cubic NbTcSb [F-43m, #216] by PBEsol with the coupling to phonons → Sommerfeld coefficient γ 19.63 mJ/(mol K²)
Ba2As [R-3m] by r2SCAN+rVV10 → volume 50.4 Å³ per atom [observed: Ba2As (I4/mmm): volume = 38.07 Å³/atom (diffraction)]
hexagonal BaCl2 by r2SCAN+rVV10 → volume 28.8 Å³ per atom [observed: BaCl2 (Fm-3m): volume = 32.95 Å³/atom (diffraction)]
monoclinic Pb2OS [P21/m, #11] by r2SCAN, of the electrons alone → birefringence 0.360, refractive index 2.948